Simulation summary

GeSi7 in P-43m | HSE06 | theoretical E$_g$^dir 0.96 eV | theoretical band gap with SOC 0.93 eV
wolframite-type magnesium wolframate | r²SCANh | theoretical E$_g$^dir 4.77 eV | theoretical band gap with SOC 4.69 eV | ρ 6.95 g/cc | energy relative to the most stable decomposition products -101 meV atom⁻¹; vs experiment: band gap 4.06 eV (wolframite, monoclinic), band gap 4.06 eV (wolframite, direct, optical absorption), density 6.8 g/cm³ (monoclinic)
LuAlTe3 in R3m | HSE06+D3 | theoretical E$_g$^dir 1.47 eV | theoretical band gap with SOC 0.74 eV | ρ 6.38 g/cc | energy relative to the most stable decomposition products 24 meV atom⁻¹
AlIn$_2$BAs$_4$ in I$\bar{4}$ | HSE06 | theoretical E$_g$^dir 1.45 eV | theoretical band gap with SOC 1.33 eV | ρ 5.24 g/cc | energy relative to the most stable decomposition products 111 meV atom⁻¹